Calculated properties

GGA-PBE gives ordered Hf₀.₅Zr₀.₅N [C2/m] a lattice constant a of 10.71 Å, a lattice constant b of 3.228 Å, a lattice constant c of 11.19 Å, a density of 10.39 g/cm³, a mean distance to the nearest neighbour of 2.262 Å and a β of the conventional cell of 100.1 °.
GGA-PBEsol gives Hg₄Sb [R3̄m] a lattice constant a of 3.397 Å, a density of 12.71 g/cm³, a mean distance to the nearest neighbour of 3.082 Å, a shortest distance from Sb to its first shell of neighbours of 3.203 Å and a longest distance from Sb to its first shell of neighbours of 3.397 Å.
GGA-PBEsol predicts that ordered Cd₀.₈Hg₀.₂Te [R3m] (-0.8% biaxial strain in the (0001) plane) has a lattice constant a of 4.561 Å, a lattice constant c of 56.58 Å, a density of 6.295 g/cm³, a mean distance to the nearest neighbour of 2.804 Å, a shortest distance from Cd to its first shell of neighbours of 2.802 Å and a longest distance from Cd to its first shell of neighbours of 2.812 Å.
PBE+D3(BJ) predicts that InTe (indium monotelluride) [P6̄m2] (+0.75% biaxial strain in the (0001) plane) has a lattice constant a of 4.342 Å, a lattice constant c of 17.20 Å, a density of 5.735 g/cm³, a mean distance to the nearest neighbour of 2.820 Å, a shortest distance from Te to its first shell of neighbours of 2.858 Å and a longest distance from Te to its first shell of neighbours of 2.861 Å. Measurements on unstrained InTe (I4/mcm) find a density of 6.29 g/cm³ (298 K).
PBE+D3(BJ) predicts that Hf₂TiS₆ [P3̄m1] (+1.6% biaxial strain in the (0001) plane) has a lattice constant a of 3.586 Å, a lattice constant c of 16.91 Å, a density of 5.263 g/cm³, a mean distance to the nearest neighbour of 2.510 Å, a shortest distance from Ti to its first shell of neighbours of 2.462 Å and a longest distance from Ti to its first shell of neighbours of 2.462 Å.
GGA-PBEsol predicts that CoPt2Ni [Pmmm] has a lattice constant a of 2.667 Å, a lattice constant b of 3.616 Å, a lattice constant c of 5.338 Å, a density of 16.38 g/cm³, a mean distance to the nearest neighbour of 2.612 Å and a shortest distance from Ni to its first shell of neighbours of 2.614 Å.
r²SCAN predicts that Ag₂CuGe [P3m1] (at 5 GPa) has a lattice constant a of 2.855 Å, a lattice constant c of 8.687 Å, a density of 9.526 g/cm³, a mean distance to the nearest neighbour of 2.640 Å and a mean distance from the Ge site to its 12 nearest neighbours of 2.769 Å.
r²SCAN predicts that Ta₃TiSi₈ [C222] (-1.2% uniaxial strain along [010]) has a lattice constant a of 8.429 Å, a lattice constant b of 8.514 Å, a lattice constant c of 4.790 Å, a density of 7.878 g/cm³, a mean distance to the nearest neighbour of 2.513 Å and a shortest distance from Si to its first shell of neighbours of 2.477 Å.
GGA-PBE predicts that BiSbO₄ (bismuth antimonate) [Cmmm] has a lattice constant a of 7.190 Å, a lattice constant b of 7.438 Å, a lattice constant c of 3.320 Å, a density of 7.383 g/cm³, a mean distance to the nearest neighbour of 2.077 Å and a shortest distance from O to its first shell of neighbours of 1.976 Å.
r²SCAN+D3(BJ) gives Hf2ZrS5Se [P3m1] a lattice constant a of 3.657 Å, a lattice constant c of 17.73 Å, a density of 5.559 g/cm³, a mean distance to the nearest neighbour of 2.558 Å, a shortest distance from S to its first shell of neighbours of 2.529 Å and a longest distance from S to its first shell of neighbours of 2.560 Å.
r²SCAN predicts that HfMoSi₂C₄ [P3m1] (-2% biaxial strain in the (0001) plane) has a lattice constant a of 3.159 Å, a lattice constant c of 11.09 Å, a density of 6.561 g/cm³, a mean distance to the nearest neighbour of 1.935 Å, a shortest distance from Hf to its first shell of neighbours of 2.065 Å and a longest distance from Hf to its first shell of neighbours of 2.232 Å.
GGA-PBEsol gives LuTaO₄ (lutetium tantalate) [P4̄m2] (at 4.5 GPa) a lattice constant a of 3.508 Å, a lattice constant c of 5.171 Å, a density of 10.96 g/cm³, a mean distance to the nearest neighbour of 2.065 Å, a shortest distance from O to its first shell of neighbours of 2.011 Å and a longest distance from O to its first shell of neighbours of 2.515 Å. In the lab, LuTaO4 (phase not stated) at ambient pressure shows a density of 9.75 g/cm³.
GGA-PBE predicts that MoTi₂Si₆ [P3̄m1] (at 5 GPa) has a lattice constant a of 3.532 Å, a lattice constant c of 12.76 Å, a density of 4.338 g/cm³, a mean distance to the nearest neighbour of 2.414 Å and a mean distance from the Ti site to its 8 nearest neighbours of 2.599 Å.
GGA-PBEsol predicts that ordered Sr₀.₅Ca₀.₅TiO₃ [P4/mmm] has a lattice constant a of 3.874 Å, a lattice constant c of 7.745 Å, a density of 4.562 g/cm³ and a mean distance to the nearest neighbour of 2.090 Å.
GGA-PBE predicts that baddeleyite-type hafnium oxide (+1% biaxial strain in the (001) plane) has a lattice constant a of 5.215 Å, a lattice constant b of 5.260 Å, a lattice constant c of 5.306 Å, a density of 9.754 g/cm³, a mean distance to the nearest neighbour of 2.104 Å and a shortest distance from O to its first shell of neighbours of 2.071 Å. Experimentally, HfO2 (P21/c) has a = 5.116, b = 5.172, c = 5.295 Å (on the paper's own axes). Experimentally, unstrained HfO2 (monoclinic, baddeleyite type, P21/c) has a density of 10.108 g/cm³ (298 K, X-ray density).
r²SCAN predicts that SrPd₂As₂ [I4/mmm] has a lattice constant a of 4.395 Å, a lattice constant c of 10.32 Å, a density of 7.502 g/cm³, a mean distance to the nearest neighbour of 2.716 Å, a shortest distance from As to its first shell of neighbours of 2.554 Å and a longest distance from As to its first shell of neighbours of 2.555 Å. Experimentally, SrPd2As2 (I4/mmm) has a = 4.376, c = 10.167 Å (ThCr2Si2-type, collapsed tetragonal, powder XRD).
GGA-PBE gives Pb6OTe5 [C2/m] (+1.2% biaxial strain in the (001) plane) a lattice constant a of 23.79 Å, a lattice constant b of 4.609 Å, a lattice constant c of 7.771 Å, a density of 7.788 g/cm³, a mean distance to the nearest neighbour of 2.928 Å and a shortest distance from O to its first shell of neighbours of 2.257 Å.
GGA-PBEsol predicts that CrFeB₈ [P2/m] (-1.2% biaxial strain in the (001) plane) has a lattice constant a of 4.527 Å, a lattice constant b of 2.888 Å, a lattice constant c of 5.368 Å, a density of 4.598 g/cm³, a mean distance to the nearest neighbour of 1.772 Å and a shortest distance from B to its first shell of neighbours of 1.703 Å.
rev-vdW-DF2 gives Ge₃Ta₅C₅Sn₃ [P3m1] (at 2 GPa) a lattice constant a of 3.310 Å, a lattice constant c of 29.42 Å, a density of 9.154 g/cm³, a mean distance to the nearest neighbour of 2.221 Å, a shortest distance from Ta to its first shell of neighbours of 2.035 Å and a longest distance from Ta to its first shell of neighbours of 2.747 Å.
GGA-PBE predicts that LiFeC2O6 [R32] has a lattice constant a of 4.633 Å, a lattice constant c of 16.24 Å, a density of 3.017 g/cm³, a mean distance to the nearest neighbour of 1.469 Å, a shortest distance from C to its first shell of neighbours of 1.296 Å and a longest distance from C to its first shell of neighbours of 1.296 Å.
r²SCAN predicts that SnWO₅ [Cm] (at 10 GPa) has a lattice constant a of 12.30 Å, a lattice constant b of 6.986 Å, a lattice constant c of 7.047 Å, a density of 7.639 g/cm³, a mean distance to the nearest neighbour of 1.907 Å and a shortest distance from W to its first shell of neighbours of 1.833 Å.
PBE+D3(BJ) predicts that rhombohedral antimony selenide has a lattice constant a of 4.026 Å, a lattice constant c of 28.12 Å, a density of 6.065 g/cm³ and a mean distance to the nearest neighbour of 2.836 Å. In experiments on Sb2Se3 (R-3m), a = 4.02 Å (film, 15 nm, RHEED). In experiments on Sb2Se3 (orthorhombic, Pnma), the density is 5.81 g/cm³.
GGA-PBE gives ordered Ge₀.₂Si₀.₈ [R3̄m] a lattice constant a of 3.903 Å, a lattice constant c of 47.76 Å, a density of 2.925 g/cm³, a mean distance to the nearest neighbour of 2.375 Å, a shortest distance from Ge to its first shell of neighbours of 2.401 Å and a longest distance from Ge to its first shell of neighbours of 2.426 Å.
GGA-PBEsol predicts that BaAlGeH [P3m1] (-2.25% uniaxial strain along [0001]) has a lattice constant a of 4.345 Å, a lattice constant c of 4.975 Å, a density of 4.858 g/cm³, a mean distance to the nearest neighbour of 2.148 Å, a shortest distance from Al to its first shell of neighbours of 1.740 Å and a longest distance from Al to its first shell of neighbours of 1.740 Å. In the lab, unstrained BaAlGeH (P3m1) shows a = 4.345 Å (powder diffraction).
GGA-PBE predicts that TaNbCN [P6̄] (+1.5% biaxial strain in the (11-20) plane) has a lattice constant a of 5.322 Å, a lattice constant c of 6.009 Å, a density of 10.27 g/cm³, a mean distance to the nearest neighbour of 2.112 Å, a shortest distance from N to its first shell of neighbours of 2.028 Å and a longest distance from N to its first shell of neighbours of 2.266 Å.
rev-vdW-DF2 gives 2H-WTe2 [P63/mmc] (+0.8% biaxial strain in the (0001) plane) a lattice constant a of 3.564 Å, a lattice constant c of 14.06 Å, a density of 9.429 g/cm³, a mean distance to the nearest neighbour of 2.742 Å, a shortest distance from Te to its first shell of neighbours of 2.742 Å and a longest distance from Te to its first shell of neighbours of 2.742 Å. Experimentally, unstrained WTe2 (Pmn21) has a density of 9.4 g/cm³.
GGA-PBE gives Mn₂Pd₃Ni₃ [P4̄m2] a lattice constant a of 3.751 Å, a lattice constant c of 7.568 Å, a density of 9.440 g/cm³ and a mean distance to the nearest neighbour of 2.616 Å.
GGA-PBEsol gives La₂MnFeSi₂ [P4̄m2] a lattice constant a of 4.054 Å, a lattice constant c of 7.096 Å, a density of 6.333 g/cm³ and a mean distance to the nearest neighbour of 2.570 Å.
r²SCAN predicts that ordered Sn₀.₅Si₀.₅O₂ [Pmmm] (at 20 GPa) has a lattice constant a of 2.904 Å, a lattice constant b of 6.182 Å, a lattice constant c of 6.287 Å, a density of 6.203 g/cm³, a mean distance to the nearest neighbour of 1.830 Å and a shortest distance from Si to its first shell of neighbours of 1.715 Å.
PBE+U gives Sr₆ZnV₂O₁₂ [C2/m] a lattice constant a of 16.65 Å, a lattice constant b of 5.542 Å, a lattice constant c of 6.892 Å and a β of the conventional cell of 113.7 °.
r²SCAN predicts that Cd₄Hg₂SSe₅ [P3m1] (+0.5% uniaxial strain along [0001]) has a lattice constant a of 4.319 Å, a lattice constant c of 21.28 Å, a density of 6.172 g/cm³, a mean distance to the nearest neighbour of 2.636 Å, a shortest distance from Hg to its first shell of neighbours of 2.612 Å and a longest distance from Hg to its first shell of neighbours of 2.690 Å.
GGA-PBE gives LiAuO [Fddd] (at 10 GPa) a lattice constant a of 7.630 Å, a lattice constant b of 7.876 Å, a lattice constant c of 9.478 Å, a density of 10.26 g/cm³, a mean distance to the nearest neighbour of 1.970 Å and a shortest distance from Au to its first shell of neighbours of 2.082 Å.